Simulation summary

Ba-Al compound BaAl$_{4}$ in I4/mmm
functional: DFT-PBE
average volume per atom: 23.6 A^3/atom

Ga3N2As in P3m1
functional: DFT-PBEsol
electronic density of states near the Fermi level (within about 0.2 eV): 0.135 states/eV per atom

ScCu$_{2}$GaO$_{4}$ (scandium copper gallium oxide) in P$\bar{3}$m1, (0001)-plane biaxial strain: +1.5%
functional: DFT-PBEsol
E$_{strain}$: 3.562 meV per atom
average in-plane normal stress (+ tensile, − compressive): 3.447 GPa

Sr$_{2}$BiNbSe$_{6}$ (strontium bismuth niobium selenide) in P4/mmm
functional: DFT-PBE
remark: doubtful
electronic density of states near the Fermi level (within about 0.2 eV): 0.185 states/eV per atom

germanium-II
functional: DFT (LDA)
electronic density of states near the Fermi level (within about 0.2 eV): 0.385 states/eV per atom
average band velocity magnitude at E$_{F}$: 13.46 10⁵ m/s
Hill-averaged shear modulus G$_{H}$: 38.87 GPa
Hill Young's modulus E$_{H}$: 101.0 GPa
energy per atom referenced to the P63/mmc structure: 156.6 meV per atom
experimental value: Ge (Fd-3m): shear modulus = 55.7 GPa (isotropic average), Young's modulus = 132 GPa

PbCdSe$_{2}$ (lead cadmium selenide) in R$\bar{3}$m
functional: DFT-r2SCAN
lowest optical phonon frequency at Γ (imaginary shown as negative): 56.49 cm⁻¹

Co-Pt-Al compound Co$_{2}$PtAl in Pmmm, (100)-plane biaxial strain: -0.8%
functional: DFT-PBEsol
longest Co bond length in the first coordination shell: 2.670 Å
out-of-plane strain normal to (100): 0.562 %

BaPbAl$_{4}$Te$_{8}$ (barium lead aluminum telluride) in P422
functional: DFT-PBE
calculated smallest direct gap: 1.696 eV

CuScOTe in Pmm2
functional: optB88-vdW
average volume per atom: 18.4 A^3/atom

Nb$_{2}$VN$_{3}$ (niobium vanadium nitride) in Immm, at a pressure of 1.5 GPa
functional: WC
magnetic moment: 0.14 μB/atom

Al2PAs in R3m, -1.5% uniaxial strain along [0001]
functional: DFT-PBE
static dielectric constant κ: 10.9

Nd$_{2}$Se$_{3}$ (neodymium(III) selenide) in P$\bar{3}$m1
functional: SevenNet-0 (machine-learned potential)
bulk elastic modulus: 49 GPa

Zr2WMoS8 in Pm
functional: r2SCAN+rVV10
electronic density of states near the Fermi level (within about 0.4 eV): 0.499 states/eV per atom

Ba$_{2}$SrSn$_{3}$O$_{9}$ (barium strontium tin oxide) in P4/mmm
functional: DFT-PBEsol
average volume per atom: 13.8 A^3/atom

Cs3LuCl3Br3 in R3m
functional: DFT-PBEsol
E$_{f}$: -2.07 eV per atom

MgZnO2 in R-3m
functional: PBE0@PBE
calculated electronic band gap: 5.18 eV
experimental value: Mg0.5Zn0.5O (alloy): band gap = 4.5 eV (film, metastable solid solution)

In$_{2}$AlN$_{3}$ (indium aluminum nitride) in P$\bar{3}$m1, at a pressure of 8 GPa
functional: GW (G₀W₀@PBE)
calculated electronic band gap: 1.90 eV

shcherbinaite (vanadium pentoxide)
functional: DFT-r2SCAN
unit cell dimension a: 3.549 Å
cell parameter along the b axis: 11.59 Å
lattice constant c: 4.273 Å
density: 3.437 g/cm³
avg. NN distance r$_{NN}$: 1.697 Å
minimum first-shell coordination distance d$_{min}$ of V: 1.590 Å
experimental value: a = 3.545, b = 11.498, c = 4.345 Å (diffraction, on the paper's own axes), density = 3.357 g/cm³ (rhombic, 291 K)

ordered Ge$_{1.5}$Si$_{1.5}$N$_{4}$ in P$\bar{6}$, -1% strain applied along the [11$\bar{2}$0] axis
functional: PET-MAD-S 1.6+D3(BJ) (machine-learned potential)
E$_{strain}$: 1.012 meV per atom
uniaxial stress (+ tensile, − compressive): -2.776 GPa

HfNbTi$_{2}$O$_{8}$ (hafnium niobium titanium oxide) in Cmm2, +2% strain applied along the [100] axis
functional: DFT-PBEsol
average volume per atom: 11.4 A^3/atom

TaWO$_{4}$ (tantalum tungsten oxide) in Cmmm, (001)-plane biaxial strain: +2%, cell clamped out of plane
functional: WC
electronic density of states near the Fermi level (within about 0.2 eV): 0.451 states/eV per atom

Ga$_{4}$PAsSb$_{2}$ in Cm, (001)-plane biaxial strain: -0.8%
functional: DFT-PBEsol
unit cell dimension a: 13.53 Å
cell parameter along the b axis: 4.094 Å
lattice constant c: 7.177 Å
density: 5.328 g/cm³
avg. NN distance r$_{NN}$: 2.453 Å
minimum first-shell coordination distance d$_{min}$ of As: 2.450 Å

InBr$_{3}$ (indium(III) bromide) in P2$_{1}$/c
functional: rev-vdW-DF2
average volume per atom: 34.5 A^3/atom
experimental value: InBr3 (C2/m): volume = 30.33 Å³/atom (diffraction)

Zn2SSe in P3m1, +4.5% biaxial strain in the (0001) plane
functional: DFT-PBEsol
remark: doubtful
mean high-frequency relative permittivity: 6.898
directionally averaged long-wavelength refractive index: 2.626

CsRbAu2 in Fm-3m
functional: PET-OMAD-S (machine-learned potential)
E$_{f}$: -0.13 eV per atom

In4Ga2P3As3 in Cm, -2.25% uniaxial strain along [001]
functional: DFT-PBEsol
E$_{strain}$: 3.791 meV per atom
uniaxial stress (+ tensile, − compressive): -2.152 GPa

In$_{2}$Te$_{5}$ (diindium pentatelluride) in I4/m
functional: DFT-PBEsol
lowest optical phonon frequency at Γ (imaginary shown as negative): 39.69 cm⁻¹

Sr2HfNbO6 in I4/m, no. 87
functional: PW91
electronic density of states near the Fermi level (within about 0.2 eV): 0.256 states/eV per atom

MgZnW$_{2}$O$_{8}$ (magnesium zinc tungsten oxide) in P2, +1% strain applied along the [001] axis
functional: PET-OMAD-S (machine-learned potential)
E$_{strain}$: 0.695 meV per atom
uniaxial stress (+ tensile, − compressive): 2.000 GPa

Y3TlZnP4 in P-43m, -0.8% uniaxial strain along [111]
functional: DFT-PBE
calculated electronic band gap: 1.02 eV

Ta$_{2}$WMoS$_{8}$ (tantalum tungsten molybdenum sulfide) in Pmm2, +0.8% strain applied along the [100] axis
functional: PBE+D3(BJ)
average volume per atom: 18.2 A^3/atom

Pb4SSeTe2 in Pm
functional: DFT (LDA)
CBM effective mass: 0.14 m_0